| compound | space group | system | functional | remark | result | measured |
|---|---|---|---|---|---|---|
| cinnabar-type mercury monoxide | - | +2% uniaxial strain parallel to [11-20] | r2SCAN+D3(BJ) | doubtful: two programs disagree under rev-vdW-DF2 | effective mass of electrons 2.15 m₀ | - |
| LiAg2PCl6 | R3 | -3% biaxial strain in the (0001) plane, other dimensions held | HSE06+D3 | - | calculated band gap 4.44 eV | - |
| SrRhO6Br | P312, #149 | - | r2SCAN | - | stiffness matrix element C13 54.95 GPa; stiffness matrix element C33 124.7 GPa; stiffness matrix element C44 44.28 GPa; Poisson's ratio ν_H in the Hill approximation 0.295; aggregate compressional wave velocity V_P 5.880 km s⁻¹; isotropic aggregate V_S 3.169 km s⁻¹ | - |
| RuPtAl2 | Fmm2 | - | HSE06 | doubtful: it includes the strain energy of another functional's geometry | heat of formation -1.13 eV/atom | - |
| PdCu | Pnma | - | AM05 | doubtful: it includes the strain energy of another functional's geometry | heat of formation -0.07 eV/atom | PdCu (Pm-3m): formation enthalpy -25.3 kJ/mol, or -0.131 eV/atom |
| PtSSe | R-3m, #166 | R-3m site ordering, fraction of unlike pairs = 38% | HSE06+D3(BJ) | doubtful: it includes the strain energy of another functional's geometry | energy relative to the R-3m ordering with 25% unlike pairs 5.372 meV per atom | - |
| Fe3Co4Sn2 | P-3m1, #164 | - | r2SCAN | doubtful: it includes the strain energy of another functional's geometry | heat of formation -0.02 eV/atom | - |
| CdHg5S2Se4 | P1, #1 | - | PBEsol | - | heat of formation -0.25 eV/atom | - |
| TaFeNi2 | Amm2 | - | BEEF-vdW | - | atomic volume 12.5 Å³/atom | - |
| CsTlIn2ICl3 | P1, #1 | P1 site ordering, fraction of unlike pairs = 45% | HISS | doubtful: it includes the strain energy of another functional's geometry | relative energy vs. Pm ordering -21.91 meV per atom | - |
| HfCuPb | P6_3/mmc, #194 | at the lattice parameters of HfCuSn | HSE06 | - | calculated band gap 0.00 eV | - |
| ordered Co2AlSi1.5Ge0.5 | Cm, #8 | - | r2SCAN | - | length of lattice vector a 11.46 Å; lattice parameter b 3.918 Å; unit-cell edge length c 6.794 Å; ρ_calc 6.029 g/cm^3; mean nearest-neighbour (NN) spacing 2.293 Å; β angle of the conventional unit cell 126.3 degrees | - |